Calculated properties

La2MgTiO6 in P2_1/c by SCAN => formation energy -3.6 eV/atom
vacancy-ordered double perovskite Cs2SnBr6 by rVV10 => formation energy -1.3 eV/atom
sillenite Bi12SiO20 by HSEsol => formation energy -1.4 eV/atom
Fe2(SeO3)3 in P6_3/m by BEEF-vdW, with its ensemble's spread => formation energy -0.9 eV/atom [measured: Fe2(SeO3)3 (phase not stated): formation enthalpy -1706.2 kJ/mol (298 K)]
YbAgGe in P-62m by revPBE+D3 => formation energy -0.6 eV/atom
rhombohedral TiF3 by LAK => formation energy -3.8 eV/atom [measured: formation enthalpy -1435 kJ/mol (298 K)]
beta-Ga2Se3 in Cc by r2SCANh => formation energy -0.7 eV/atom [measured: Ga2Se3 (phase not stated): formation enthalpy -0.841 eV/atom (298 K, emf cell)]
beta-Bi2Mo2O9 by r2SCAN+rVV10, corrected for spin-orbit coupling => formation energy -1.8 eV/atom
half-Heusler LaPdBi by BLYP => formation energy -1.0 eV/atom
B2 PdAl in Pm-3m by DFT-LDA => formation energy -0.9 eV/atom [measured: PdAl (phase not stated): formation enthalpy -180 kJ/mol, or -0.95 eV/atom]
K2Hg(CN)4 in Fd-3m by SCAN => formation energy 0.0 eV/atom [measured: formation enthalpy -32.2 kJ/mol]
filled skutterudite EuOs4Sb12 by r2SCAN+D4 => formation energy -0.2 eV/atom
B2 MgAg in Pm-3m by r2SCAN+D4 => formation energy -0.2 eV/atom [measured: formation enthalpy -37 kJ/mol, or -0.19 eV/atom]
NaCl-type KBr by RPBE => formation energy -1.8 eV/atom [measured: formation enthalpy -392.17 kJ/mol, or -2.0323 eV/atom (298 K)]
LuSi in Cmcm by r2SCAN meta-GGA => formation energy -0.8 eV/atom
cubic double perovskite Ba2MgWO6 by DFT (PBEsol) => formation energy -2.8 eV/atom
magnesiochromite (MgCr2O4) by HSE06+D3 => formation energy -2.6 eV/atom [measured: formation enthalpy -1784 kJ/mol, or -2.641 eV/atom (298.15 K, assessed experimental thermochemistry)]
MnAl2O4 spinel in Fd-3m by PBE+U => formation energy -3.0 eV/atom [measured: formation enthalpy -501.4 kcal/mol (spinel, 298 K)]
Hf3Ge2 in P4/mbm by r2SCAN meta-GGA => formation energy -0.8 eV/atom
CePt in Cmcm by vdW-DF3-opt2 => formation energy -1.0 eV/atom [measured: formation enthalpy -207.6 kJ/mol (298 K, high temperature calorimetry)]
half-Heusler LuPtBi in F-43m by r2SCAN+D3 => formation energy -1.1 eV/atom
alpha-Cd3As2 in I4_1/acd by r2SCAN+D3 => formation energy -0.2 eV/atom [measured: formation enthalpy -39 kJ/mol (298 K, thermochemical tables)]
LaSbS2Br2 in P2_1/c by BLYP (remark: it relaxed far from the starting structure) => formation energy -1.4 eV/atom
Tl2SnS3 in C2/m by HSE06 hybrid DFT => formation energy -0.4 eV/atom